Sr6AlRu2O12 (C2/m) by DFT-r2SCAN -> net magnetization 0.00 μB/atom
HfV<sub>2</sub>Ru<sub>5</sub>B<sub>2</sub> (P4/mbm) by DFT-r2SCAN -> mean Hf Bader volume 11.6 Å³, mean V Bader volume 10.5 Å³, mean Ru Bader volume 16.4 Å³, mean B Bader volume 7.1 Å³
VCrC (P2<sub>1</sub>/c) by DFT-r2SCAN -> net magnetization 0.00 μB/atom
C<sub>8</sub>H<sub>4</sub>MnO<sub>4</sub> (P2/c) by r²SCAN+rVV10 -> V<sub>zz</sub> at the Mn nucleus -2.83 ×10²¹ V/m², EFG asymmetry parameter η at the Mn site 0.99, absolute value of the nuclear quadrupole coupling constant of manganese 22.6 MHz, frequency of the uppermost Mn NQR line 5.97 MHz
C<sub>3</sub>H<sub>6</sub>N<sub>2</sub>O (I4<sub>1</sub>/a) by r²SCAN+rVV10 -> electron effective mass in the ab plane 1.8 mₑ
Rb<sub>2</sub>TlMg<sub>2</sub>Br<sub>7</sub> (I4/mmm) by r²SCAN+rVV10 -> Rb 4p orbital occupancy per atom 6.0, DOS-weighted average of E − E<sub>VBM</sub> over occupied Rb 4p states -9.33 eV, Tl 6s orbital occupancy per atom 2.0, DOS-weighted average of E − E<sub>VBM</sub> over occupied Tl 6s states -3.34 eV, Tl 6p orbital occupancy per atom 0.7, Br 4p orbital occupancy per atom 5.7
Sc<sub>4</sub>NCl<sub>5</sub> (C2/m) by DFT-r2SCAN -> Sc 3d orbital occupancy per atom 1.8, occupied Sc 3d band centre relative to E<sub>F</sub> -3.04 eV, N 2p orbital occupancy per atom 4.2, occupied N 2p band centre relative to E<sub>F</sub> -4.89 eV, Cl 3p orbital occupancy per atom 5.4, occupied Cl 3p band centre relative to E<sub>F</sub> -6.36 eV
CoSb(PO4)2 (P-1) by r²SCAN+U -> largest spin magnetic moment in an atom-centered sphere 2.57 Bohr magnetons
CuTiO3 (P-1) by DFT-r2SCAN -> net magnetization 0.00 μB/atom
ScZrCu2 (P4/mmm) by DFT-r2SCAN -> elastic constant C<sub>11</sub> 146 GPa, elastic constant C<sub>12</sub> 87.6 GPa, elastic constant C<sub>13</sub> 86.7 GPa, elastic constant C<sub>33</sub> 156 GPa, elastic constant C<sub>44</sub> 43.7 GPa, elastic constant C<sub>66</sub> 44.7 GPa
C<sub>6</sub>H<sub>10</sub>N<sub>2</sub>O<sub>4</sub> (Ibam) by r²SCAN+rVV10 -> nearest-neighbour bond length d(H–N) 1.03 Å, nearest-neighbour bond length d(C–H) 1.08 Å, nearest-neighbour bond length d(C–O) 1.26 Å
Rb<sub>3</sub>Mn<sub>2</sub>Br<sub>2</sub>Cl<sub>5</sub> (I4/mmm) by r²SCAN+U+rVV10 shifted to the HSE06 gap -> index of refraction at 589 nm for light polarized perpendicular to the c-axis 1.76, refractive index for 589 nm light polarised parallel to the c-axis 1.77
Rb<sub>2</sub>PbP<sub>4</sub>O<sub>12</sub> (I-4) by r²SCAN shifted to the HSE06 gap + spin-orbit coupling -> photon energy at which the direct absorption coefficient reaches 1 μm⁻¹ 5.63 eV, calculated absorption threshold measured from the band-gap energy 0.03 eV, photon energy at which the direct absorption coefficient reaches 10 μm⁻¹ 5.84 eV, α<sub>dir</sub>(589 nm) 0.00 per μm, ideal PCE at 0.5 μm absorber thickness (direct transitions only) 0.0 %
svyatoslavite (CaAl<sub>2</sub>Si<sub>2</sub>O<sub>8</sub>) by DFT-r2SCAN -> volume per atom 13.2 A^3/atom [measured: CaAl2Si2O8 (P-1): volume 12.87 Å³/atom (diffraction)]
Mg<sub>12</sub>PdIn<sub>3</sub> (P4/mmm) by DFT-r2SCAN -> hyperbolic bandwidth 0.00 eV, mean imaginary part of the interband dielectric function from 800 to 2500 nm 59
ordered inverse spinel Mg<sub>2</sub>MnO<sub>4</sub> by r²SCAN+U -> V<sub>zz</sub> at the Mn nucleus 1.06 ×10²¹ V/m², EFG asymmetry parameter η at the Mn site 0.45, absolute value of the nuclear quadrupole coupling constant of manganese 8.43 MHz, frequency of the uppermost Mn NQR line 2.44 MHz